Formula & Symmetry & Case & Method & Remark & Result & observed \\
\hline
MoSi2-type TaNi2 & - & - & PBE & - & DOS within ~0.2 eV of EF 0.454 states/eV per atom; mean Fermi speed 4.054 10⁵ m/s & - \\
(110)-oriented CsCl-type MgAu surface & - & t_film = 6.9 Å & PBEsol & - & mean nearest-neighbour distance 2.785 Å; distance between the top and bottom atomic planes of the slab 4.703 Å; closest atom–atom distance 2.743 Å & - \\
(100)-oriented orthorhombic RuB2 surface & - & t_film = 5.7 Å & r2SCAN & - & mean nearest-neighbour distance 1.852 Å; distance between the top and bottom atomic planes of the slab 4.126 Å; closest atom–atom distance 1.701 Å & - \\
cuprite (Cu2O) & - & substitutional manganese on the copper site (Mn_Cu), sublattice concentration 1/16 & PBE & - & total magnetic moment per cell 4.031 μ_B; largest atomic spin magnetic moment 3.918 μ_B & - \\
YSc4In2N7 & Cm & - & PBEsol & - & atomic volume 12 Å³/atom & - \\
ZnCdO2 & P4/mmm & - & LDA+U & - & DOS within ~0.2 eV of EF 0.117 states/eV per atom & - \\
Ni2GeSi & P21 & - & MACE-MPA-0 (machine-learned potential) & - & frequency of the lowest Γ-point optical mode (negative values denote imaginary frequencies) 112.9 1/cm & - \\
(110)-oriented MgO surface & F-43m & t_film = 11.2 Å & rigid-ion Morse (force field) & - & γ_surf 1.3 J/m2 & MgO (Fm-3m): mean surface energy 1.2 J/m² (298 K) \\
(100)-oriented Pb3S2Se surface & Imm2 & t_film = 6.5 Å & PBE & - & calculated energy gap 0.0 eV & - \\
CoMnAs2 & Pmn21 & (100) surface, 3.4 Å film & SevenNet-0 (machine-learned potential) & - & γ_surf 0.7 J/m2 & - \\
ZrGa3 & I4/mmm & - & PBE & - & lattice constant a 3.919 Å; c lattice constant 9.175 Å; theoretical density 7.080 g cm⁻³; mean nearest-neighbour distance 2.771 Å; closest atom–atom distance 2.771 Å & a = 3.971, c = 8.729 Å (diffraction) \\
TiMoS4 & P-6m2 & substitutional scandium on the titanium site (Sc_Ti), sublattice concentration 1/4 & r²SCAN+D3(BJ) & - & DOS within ~0.4 eV of EF 0.160 states/eV per atom & - \\
ScSbS3 & - & substitutional lead on the scandium site (Pb_Sc) in a sheet, 14.3% Pb doping & PBEsol & - & distance between the outermost atomic planes 6.230 Å; doped-site bond distance d_avg, averaged over the 6 nearest neighbours 2.836 Å; change in the in-plane area per atom 1.545 % & - \\
Ti2CN & Pmmn & - & PBE & - & DOS within ~0.4 eV of EF 0.295 states/eV per atom & - \\
Si2CO2 & I-4m2 & 2D form, 3L & r²SCAN+rVV10 & - & ionisation energy 7.4 eV & - \\
ScIn3Te4 & - & (100)-cut slab, around 8 Å in thickness & HSE06 & - & calculated minimum direct band gap 1.073 eV & - \\
InGaSSe & R3m & I substituting for S (next to 3 In), 1 in 8 & rev-vdW-DF2 & doubtful & total magnetic moment per cell 0.072 μ_B; largest atomic spin magnetic moment 0.003 μ_B & - \\
(100)-oriented RuAsN surface & Pmn21 & t_film = 5.7 Å & PBEsol & - & mean nearest-neighbour distance 1.914 Å; distance between the top and bottom atomic planes of the slab 5.264 Å; closest atom–atom distance 1.823 Å & - \\
HfSnO4 & P-3m1 & substitutional nitrogen on the oxygen site (N_O) (next to 3 Sn), sublattice concentration 1/16 & PBE0@PBE & - & calculated electronic gap between occupied and empty levels 3.059 eV; total magnetic moment per cell 1 μ_B; largest atomic spin magnetic moment 0.276 μ_B & - \\
rhombohedral MoS2 & - & 2D form, 5L & LDA & doubtful & conduction band minimum below the vacuum level 4.6 eV & MoS2 (P63/mmc): electron affinity 4 eV \\
Li16Nb2N8O & R-3 & neutral copper in an interstitial position (Cu_i), 27-atom supercell & PBE & - & maximum host-atom displacement 2.308 Å & - \\
beta-Si3N4 & - & substitutional carbon on the nitrogen site (C_N) (site 2 of 2), 6.25% C doping & PBE & - & total magnetic moment per cell 1 μ_B; largest atomic spin magnetic moment 0.378 μ_B & - \\
GeSi7 & R3m & neutral Ge vacancy, 32-atom cell & LDA & - & calculated electronic gap between occupied and empty levels 0.000 eV & - \\
Nb2MoSi6 & C222 & - & optB88-vdW & - & DOS within ~0.4 eV of EF 0.317 states/eV per atom & - \\
Si3C2Ge & I-4m2 & (100) surface, 4.9 Å film & PBE+D3(BJ) & - & WF 5.0 eV & - \\
Ta2Sn4S10TeSe & - & sheet & PET-MAD-S 1.6 (machine-learned potential) & - & ΔE_mix vs. isostructural 2D TaSn2S5Se and 2D TaSn2S5Te -0.065 meV/atom & - \\
Pd3Ni3GeSi2 & P-6 & substitutional indium on the silicon site (In_Si) (next to 6 Ni and 3 Pd), 25% In doping & r2SCAN & - & DOS within ~0.4 eV of EF 0.350 states/eV per atom & - \\
(11-20)-oriented Pb3C2Ge surface & P3m1 & t_film = 7.8 Å & r2SCAN & - & DOS within ~0.2 eV of EF 0.349 states/eV per atom & - \\
Fe5Co3 & Im-3m & substitutional manganese on the cobalt site (Mn_Co), sublattice concentration 1/12 & PBEsol & - & spin polarisation near the Fermi level -13.16 %; total magnetic moment per cell 72.38 μ_B; largest atomic spin magnetic moment 2.696 μ_B & - \\
Hg3AsSe3SI & P63mc & neutral I vacancy, 36-atom cell & PBE & - & average outward relaxation of the first-neighbor shell around the defect 0.240 Å; maximum host-atom displacement 0.247 Å & - \\
InAl2N3 & Cm & neutral nitrogen vacancy defect (Vac_N) (site 5 of 6), relative to the pure elements, supercell of 36 atoms & SevenNet-l3i5+D3(BJ) (machine-learned potential) & - & formation energy 4.6 eV & - \\
Ga3AsSb2 & P3m1 & neutral arsenic-on-gallium antisite defect (As_Ga) (next to 3 As and 1 Sb), relative to the pure elements, supercell of 24 atoms & optB88-vdW & doubtful: it includes the strain energy of another functional's geometry & formation energy 1.5 eV & - \\